First-principles data

We ran GGA-PBEsol on a neutral vacancy on the Pt sublattice (VPt) (next to 6 Fe and 6 Pt) in Fe-Pt compound Fe<sub>4</sub>Pt<sub>5</sub> (#139) (Pt-rich environment, 27 atoms per supercell) and found that its defect formation enthalpy ΔH<sub>f</sub> is 1.94 eV. When a Pd-on-Ru substitution (PdRu) in cerium ruthenium silicide (CeRuSi<sub>3</sub>) (#107) (sublattice concentration 1/5) is calculated with GGA-PBEsol, the DOS near E<sub>F</sub> (about ±0.4 eV) is 1.765 states/eV per atom. We ran HSE on the (100) surface plane of nickel hafnium arsenide (NiHfAs<sub>2</sub>) (#129) (d<sub>slab</sub> = 7.6 Å) (remark: doubtful: it includes the strain energy of another functional's geometry) and found that its γ<sub>surf</sub> is 1.45 J/m^2. When a (100) slab of hafnium zirconium cobalt arsenide (HfZrCoAs) (thickness: approx. 10 Å, indexing: ordered cell, substitution: P for outermost As) is calculated with GGA-PBEsol, the average distance from each atom to its closest neighbor is 2.474 Å, the vertical height h between the lowest and highest atoms is 8.147 Å and the nearest-neighbor distance between a substituted site and the rest of the film is 2.277 Å. We ran optPBE-vdW on lanthanum manganese ruthenium antimonide (La<sub>3</sub>MnRu<sub>5</sub>Sb<sub>6</sub>) (#35) (closely spaced dopants) (remark: doubtful: it includes the strain energy of another functional's geometry) and found that its pair interaction energy (negative = attractive) is 0.035 eV. When the (10-10) surface plane of Sc-Ir-Cu-Al compound Sc<sub>4</sub>IrCu<sub>2</sub>Al (#166) (d<sub>slab</sub> = 5.3 Å) is calculated with r²SCAN, the γ<sub>surf</sub> is 1.64 J/m^2. When a neutral vacancy on the Ti sublattice (VTi) (next to 4 C and 2 O) in Ti<sub>8</sub>C<sub>5</sub>O<sub>3</sub> (#166) (32-atom host supercell, chemical potentials taken from the elemental phases) is calculated with r2SCAN-L (remark: doubtful: it includes the strain energy of another functional's geometry), the defect formation enthalpy ΔH<sub>f</sub> is 4.53 eV. We ran r2SCAN+SOC on a Zr-on-Hf substitution (ZrHf) in hafnium oxide (Hf<sub>6</sub>O) (#148) (sublattice concentration 1/24) (remark: doubtful: it includes the strain energy of another functional's geometry) and found that its substitution energy is -0.02 eV. We ran r2SCAN+rVV10 on a neutral Mn-on-In antisite in Mn2InTaO6 (R3) (40-atom cell) and found that its total magnetic moment per cell is 6 μ_B and its maximum atom-resolved spin moment is 4.317 μ_B. When lanthanum zinc tin germanide (La<sub>2</sub>Zn<sub>4</sub>SnGe<sub>3</sub>) (#21) is calculated with optB88-vdW, the DOS near E<sub>F</sub> (about ±0.4 eV) is 0.421 states/eV per atom. When the Ti-Nb-In compound Ti<sub>2</sub>NbIn (#225) is calculated with WC, the DOS near E<sub>F</sub> (about ±0.4 eV) is 1.004 states/eV per atom. When the (100) surface plane of wurtzite-derived beryllium silicon nitride (d<sub>slab</sub> = 7.5 Å) is calculated with GGA-PBEsol, the IP is 5.79 eV. We ran r2SCAN+D3(BJ) on a neutral vacancy on the S sublattice (VS) (site 2 of 8) in Hf<sub>5</sub>S<sub>8</sub>Se<sub>2</sub> (#156) (45-atom host supercell, chemical potentials taken from the elemental phases) and found that its defect formation enthalpy ΔH<sub>f</sub> is 4.56 eV. When Ta<sub>4</sub>AuSiC<sub>2</sub> (#187) is calculated with GGA-PBEsol, the DOS near E<sub>F</sub> (about ±0.4 eV) is 0.439 states/eV per atom. We ran HSE on the (010) surface of Be2HgZnSe4 (Cm) (3.9 Å film) and found that its electron affinity is 3.19 eV. We ran r2SCAN+rVV10 on indium aluminum arsenide (In<sub>3</sub>Al<sub>2</sub>As<sub>5</sub>) (#12) and found that its DOS near E<sub>F</sub> (about ±0.4 eV) is 0.427 states/eV per atom. When the (11-20) surface plane of Sr-Ir-Zn compound Sr<sub>2</sub>IrZn (#160) (d<sub>slab</sub> = 10.8 Å) is calculated with GGA-PBEsol, the work function is 2.96 eV. We ran r²SCAN on an Ag-on-Au substitution (AgAu) in gold nickel antimonide (AuNiSb) (#216) (sublattice concentration 1/8) and found that its DOS near E<sub>F</sub> (about ±0.4 eV) is 0.534 states/eV per atom. When the Mg-Zr-Zn-Cd compound Mg<sub>4</sub>Zr<sub>4</sub>ZnCd (#65) is calculated with MACE-MPA-0 (machine-learned potential), the v<sub>t</sub> (polycrystal) is 2.375 km/s and the elastic Debye temperature θ<sub>D</sub> is 285.2 K. We ran GGA-PBEsol on an Au-on-Co substitution (AuCo) (site 4 of 4) in Nb-Co-Ni-Al compound Nb<sub>2</sub>Co<sub>8</sub>NiAl (#156) (sublattice concentration 1/24) and found that its substitution energy is 0.98 eV. When a neutral La interstitial in La10Sn4O3 (I4/mmm) (34-atom cell, from the pure elements) is calculated with PET-OMat-S (machine-learned potential), the defect formation enthalpy ΔH<sub>f</sub> is 0.49 eV. When a Bi-on-Cd substitution (BiCd) (site 2 of 3) in cadmium mercury sulfide (Cd<sub>2</sub>HgS<sub>3</sub>) (#1) (sublattice concentration 1/12) is calculated with SCAN+rVV10 (remark: doubtful: it includes the strain energy of another functional's geometry), the substitution energy is 2.45 eV. When Ag<sub>2</sub>In<sub>2</sub>TeS<sub>3</sub> (#5) is calculated with PET-MAD-S 1.6 (machine-learned potential), the Hill-averaged shear modulus G<sub>H</sub> is 12.43 GPa, the VRH Young's modulus is 34.35 GPa, the max. Γ phonon freq. (computed cell) is 301.5 cm-1, the energy of mixing ΔE<sub>mix</sub> (reference states: AgInTe<sub>2</sub> and AgInS<sub>2</sub>, both in space group I-42d) is 16.50 meV per atom, the ν<sub>VRH</sub> is 0.382 and the longitudinal wave velocity of the polycrystalline aggregate is 3.531 km/s. We ran PET-OMat-S (machine-learned potential) on the (11-20) surface plane of In<sub>2</sub>Ga<sub>2</sub>PSb<sub>3</sub> (#156) (d<sub>slab</sub> = 8.7 Å) and found that its γ<sub>surf</sub> is 0.34 J/m^2. We ran r²SCAN on the (110) surface of MnFe3PtNi3 (P4mm) (7.3 Å film) and found that its γ<sub>surf</sub> is 2.20 J/m^2. When the (100) surface plane of Ru-Ir compound RuIr<sub>4</sub> (#87) (d<sub>slab</sub> = 12.1 Å) is calculated with HSE, the DOS near E<sub>F</sub> (about ±0.2 eV) is 0.798 states/eV per atom. When Ag3VSe4 (Pmn21) is calculated with r²SCAN, the a is 8.100 Å, the b lattice parameter is 7.145 Å and the c-axis length is 6.992 Å. When a Ti-on-Nb substitution (TiNb) (site 2 of 2) in tantalum niobium tungsten phosphide (TaNb<sub>2</sub>WP<sub>4</sub>) (#25) (sublattice concentration 1/8) is calculated with r²SCAN, the a is 3.295 Å, the b lattice parameter is 3.317 Å, the c-axis length is 11.30 Å, the ⟨d<sub>NN</sub>⟩ (dopant site, 6-fold coordination) is 2.499 Å and the relative variation of the volume per atom is -0.283 %. We ran GGA-PBEsol on the (100) surface plane of Ni-Cu compound Ni<sub>8</sub>Cu<sub>3</sub> (#12) (d<sub>slab</sub> = 7.5 Å) and found that its γ<sub>surf</sub> is 2.69 J/m^2. When Mg<sub>5</sub>S<sub>4</sub>Se (#139) is calculated with PET-OMat-S (machine-learned potential), the average volume per atom is 18.5 Å³ per atom. We ran MACE-MPA-0 (machine-learned potential) on the Ag-Ga-Sn compound AgGaSn<sub>2</sub> (#123) and found that its Hill-averaged shear modulus G<sub>H</sub> is 10.29 GPa, its VRH Young's modulus is 28.93 GPa, its c<sub>11</sub> is 67.90 GPa, its c<sub>12</sub> is 44.59 GPa, its c<sub>13</sub> is 45.49 GPa and its c<sub>33</sub> is 55.04 GPa. We ran SCAN+rVV10 on ilmenite-type calcium stannate and found that its calculated band-gap energy is 3.74 eV. In experiments on it, the band gap is 4.4 eV (powder, optical absorption).